DFT results

Calculations on inverse trirutile Cr2WO6 (space group P4_2/mnm) with HSE06 yield a calculated energy band gap of 2.83 eV.
With HSE06, we obtain for Na2HPO4 (disodium hydrogen phosphate) (space group P2_1) a calculated energy band gap of 6.76 eV.
Calculations on TiMoOBr7 (space group Fmm2) with PBE yield a calculated energy band gap of 0.91 eV.
With PBE, we obtain for Ce2RuZn4 (space group P4/nmm) a calculated energy band gap of 0.00 eV.
Calculations on Cs2Si2S5 (space group C2/c) with HSEsol yield a calculated energy band gap of 4.30 eV.
With HSE06, we obtain for K2IrTlH6 (space group Fm-3m) a calculated energy band gap of 2.57 eV.
With HSE06, we obtain for KRuO3 (space group R-3c) a calculated energy band gap of 2.20 eV.
Calculations on Y2O2(CN2) (yttrium oxycyanamide) (space group P-3m1) with HSE06 yield a calculated energy band gap of 5.20 eV.
With PBE, we obtain for VSn2 (space group Fddd) a calculated energy band gap of 0.00 eV.
With DD-r²SCANH with spin-orbit coupling, we obtain for LaHCl2 (space group P6_3/mmc) a calculated energy band gap of 7.28 eV.
With HSE06, we obtain for KCaBi (space group Pnma) a calculated energy band gap of 1.43 eV.
Calculations on NpCo2 (space group R3m) with r2SCAN yield a calculated energy band gap of 0.00 eV.
With r2SCAN, we obtain for ScCrH4 (space group P4/mmm) a calculated energy band gap of 0.00 eV.
Calculations on Li2Mn2Hg13O3 (space group Cm) with r2SCAN yield a calculated energy band gap of 0.00 eV.
With r²SCANh, we obtain for Li2SO4 (lithium sulfate) (space group I-42m) a calculated energy band gap of 7.79 eV.
Experiment gives PbHfO3 (perovskite, Pbam) a band gap of 3.4 eV (optical measurement). Calculations on cubic lead hafnate (space group Pm-3m) with HSE06 with spin-orbit coupling yield a calculated energy band gap of 3.12 eV.
Calculations on LiAlSi2O6 (space group C222) with HSE06 yield a calculated energy band gap of 6.85 eV.
Calculations on Cu2BeSiTe4 (space group I-42m) with HSE06 yield a calculated energy band gap of 0.82 eV.
In the lab, NaNO2 (ferroelectric) shows an optical gap of 3.14 eV (single crystal, 293 K). Calculations on NaNO2 (space group P-421m) with DD-r²SCANH yield a calculated energy band gap of 8.20 eV.
Calculations on CaY2S4 (space group Pnma) with HSE06 yield a calculated energy band gap of 2.46 eV.
In the lab, P (black phosphorus, Cmce) shows a band gap of 0.3 eV (bulk). Calculations on P (phosphorus) (space group R-3m) with optB86b-vdW yield a calculated energy band gap of 0.00 eV.
Calculations on Mg2SbN3 (space group Aem2) with HSE06 yield a calculated energy band gap of 2.63 eV.
With HSE06, we obtain for Ca2I2O7 (space group C2/m) a calculated energy band gap of 4.08 eV.
As measured, Rh2O3 (I, R-3c) has a band gap of 1.4 eV. With GW (G0W0 from r²SCAN), we obtain for Rh2O3 (space group C2/m) (start: r²SCAN) a calculated energy band gap of 1.78 eV.
With r²SCAN+U, we obtain for NaBaVO4 (space group P-3m1) a calculated energy band gap of 4.23 eV.
With HSE06, we obtain for BiHf2NbO8 (space group P1) a calculated energy band gap of 3.91 eV.
With r2SCAN, we obtain for Fe2MnSb (space group Cmcm) a calculated energy band gap of 0.00 eV.
Calculations on AlWO4 (space group C2/m) with r²SCAN+U yield a calculated energy band gap of 2.09 eV.
Calculations on Th2NiTe (space group Pnma) with PBE yield a calculated energy band gap of 0.00 eV.
Calculations on K5Mo4Re7O31 (space group Amm2) with r2SCAN yield a calculated energy band gap of 0.00 eV.
Measurements on ZnSnO3 (R3c) find a band gap of 3.4 eV. With HSE06, we obtain for LN-type zinc metastannate a calculated energy band gap of 3.21 eV.
With HSE06, we obtain for RbKPb2S3 (space group Cc) a calculated energy band gap of 2.29 eV.